## TiTe2 (P63/mmc), on the lattice of MoTe2
DFT-PBE results
calculated band gap: 0.00 eV
expt.: unstrained TiTe2 (P-3m1): band gap = 0 eV (metallic, no gap)

## ordered HgCl₀.₅I₀.₅ (I4mm, no. 107), +2% axial strain in the [110] direction
DFT (LDA) results
calculated band gap: 1.28 eV

## Mg₅Cd₂O₇ (C2/m, no. 12), under biaxial strain of -3% in the (001) plane, other dimensions fixed
DFT-HSE06 results
calculated band gap: 3.44 eV

## Y₂NBr₃ (Ibam, no. 72)
PBE0@PBE results
calculated band gap: 4.89 eV

## diniobium pentoxide (Pbam, no. 55), (001) plane strained biaxially by -0.75%
DFT-HSE06 results
calculated band gap: 3.87 eV
expt.: Nb2O5 (phase not stated): band gap = 3.4 eV (n-type)

## CdHgZnS3 (P3m1)
DFT-PBE results
calculated band gap: 0.46 eV

## ordered In₀.₃₇₅Ga₀.₆₂₅N (Pm, no. 6), (001) plane strained biaxially by +0.5%
HSE06@PBE results
calculated band gap: 1.87 eV

## Hf₂N₂S (P3̄m1, no. 164)
DFT-HSE06 results
calculated band gap: 1.74 eV